DFT results

According to r2SCAN meta-GGA, Ta2Co6B (Fm-3m) (remark: the magnetic order is undecided) has a net magnetization of 0.0 μ_B/atom.
At the r2SCAN meta-GGA level, Zr₂Ni₃ (Cmcm) shows a mass density of 7.94 g/cc, a decomposition energy (negative if stable) of 94 meV per atom, an atomization energy per atom of 5.41 eV atom⁻¹ and a N(EF) of 0.64 per eV per atom. When Zr2Ni3 (amorphous) is measured, the density is 7.81 g/cm³.
According to HSE06+D3, WZ AlAs has an atomic volume of 22 Å^3/atom. Measurements on AlAs (F-43m) find a volume of 22.67 Å³/atom (diffraction).
According to r2SCAN+U, Sc₃MoO₆ (R3̄) has a mass density of 4.50 g/cc and a decomposition energy (negative if stable) of 18 meV per atom.